Calculated properties

Within DFT (LDA), ordered Cd0.2Zn0.8Te (I-4m2) (under uniaxial strain of -0.5% in the [001] direction) is found to have a directional harmonic mean hole mass ⟨1/m_h*⟩⁻¹ of 0.173 m0, a strain energy per atom of 0.073 meV per atom and a uniaxial normal stress (compression negative) of -0.215 GPa.
Within DFT-PBE, NaZnSn (P63/mmc) is found to have an enthalpy of formation of -0.10 eV/atom.
CaF2 (P4/mmm) was studied in DFT (r2SCAN) (remark: doubtful: it includes the strain energy of another functional's geometry), where its total energy with respect to the Pnma structure equals 211.9 meV per atom.
Al2Co2Ti3 (C2/m) (-1.5% equibiaxial strain in (001)) was studied in DFT-PBEsol, where its theoretical VBM–CBM gap equals 0.00 eV.
Within DFT-PBE, RuPdPtNi (Pmmm) is found to have an enthalpy of formation of 0.14 eV/atom.
ordered MgSn0.5Si0.5N2 (I-4) (+1.5% equibiaxial strain in (100)) was studied in DFT-PBEsol, where its electron effective mass equals 0.25 m0.
zinc blende AgI (initially cubic ZB) was studied in DFT (LDA), where its average volume per atom equals 32.2 Å3/atom. In experiments on AgI (F-43m), the volume is 34.31 Å³/atom (diffraction).
Within DFT-PBEsol, Y2SSe2 (P-6m2) is found to have a lattice parameter a of 4.325 Å, a c of 8.937 Å, a volumetric mass density of 4.219 g/cm^3, a mean nearest-neighbour distance of 2.738 Å, a shortest bond length from Y to its first coordination sphere of 2.497 Å and a distance from yttrium to the furthest atom in its first coordination sphere of 2.968 Å.
A freestanding sheet of Sb2SeTe2 (+1.2% in-plane biaxial strain) was studied in DFT (LDA), where its electron effective mass equals 0.09 m0.
Within PET-OMAD-S (machine-learned potential), a freestanding sheet of ScSbSeTe2 (+1.2% in-plane biaxial strain) is found to have a strain energy per atom of 1.797 meV per atom and a mean in-plane 2D stress (positive = tensile) of 0.827 N/m.
Within GFN1-xTB (tight binding), W2MoReS8 (Pmm2) (remark: doubtful: it relaxed to a cell whose proportions differ from the given one's by over 8%) is found to have a minimum optical phonon frequency ω_min at the Γ point (imaginary modes negative) of 20.39 cm-1.
Within SevenNet-l3i5 (machine-learned potential), ordered Mn3Sn0.5Ge0.5 (P4/mmm) (under uniaxial strain of +1.5% in the [100] direction) (remark: not the ground state) is found to have a strain energy per atom of 1.318 meV per atom and a uniaxial normal stress (compression negative) of 2.029 GPa.
Within DFT-PBEsol, WTi (P4/mmm) is found to have a DOS near E_F (about ±0.2 eV) of 1.249 states/eV per atom, an average electron speed at the Fermi level of 3.760 10⁵ m/s, a spin polarization near E_F of -1.60 % and a maximum local spin moment of 0.098 μ_B.
CdSnO2 (Imma) was studied in PBE+D3(BJ), where its volumetric mass density equals 6.408 g/cm^3, its mean nearest-neighbour distance equals 2.216 Å, its lattice parameter a equals 5.556 Å, its b-axis lattice constant equals 5.851 Å, its c equals 8.389 Å and its ⟨d⟩ from the Cd site to its 4 NNs equals 2.264 Å.
ordered Hf0.75Zr0.25Se2 (P-42m) was studied in DFT-PBE, where its electron effective mass equals 0.38 m0.
Within DFT-PBE, InCdSn2 (Fm-3m) is found to have a volumetric mass density of 7.179 g/cm^3, a mean nearest-neighbour distance of 3.268 Å, a lattice parameter a of 7.547 Å and a ⟨d⟩ from the Cd site to its 8 NNs of 3.268 Å.
Within MACE-MPA-0 (machine-learned potential), Sn2Cu3Ag3 (Pm) (-3% equibiaxial strain in (001)) is found to have a strain energy per atom of 9.894 meV per atom and a mean in-plane stress σ_∥ (positive = tensile) of -2.934 GPa.
A freestanding sheet of ordered In0.5Ga0.5S0.25Se0.75 was studied in DFT-PBEsol (remark: doubtful), where its E_vac − E_CBM equals 4.32 eV.
AlSc2N3 (P-3m1) (under uniaxial strain of +1.6% in the [0001] direction) was studied in PBEsol0, where its theoretical VBM–CBM gap equals 2.13 eV.
Ga2ScBN4 (Pm) was studied in DFT-PBE, where its ⟨d⟩ from the Sc site to its 4 NNs equals 2.045 Å.
Within DFT-PBEsol, ZnPbTe2 (R3m) is found to have a theoretical smallest direct gap of 1.403 eV.
Within PBE+D3(BJ), AlB3N4 (Pmm2) (at 1.5 GPa) is found to have a lattice parameter a of 2.633 Å, a b-axis lattice constant of 6.376 Å, a c of 4.698 Å, a volumetric mass density of 2.430 g/cm^3, a mean nearest-neighbour distance of 1.497 Å and a shortest bond length from B to its first coordination sphere of 1.364 Å.
BaZrSn2O7 (Imma) was studied in DFT-PBEsol, where its directional harmonic mean hole mass ⟨1/m_h*⟩⁻¹ equals 1.018 m0.
Within DFT-PBEsol, PbCdAg2 (F-43m) is found to have an average volume per atom of 20.8 Å3/atom.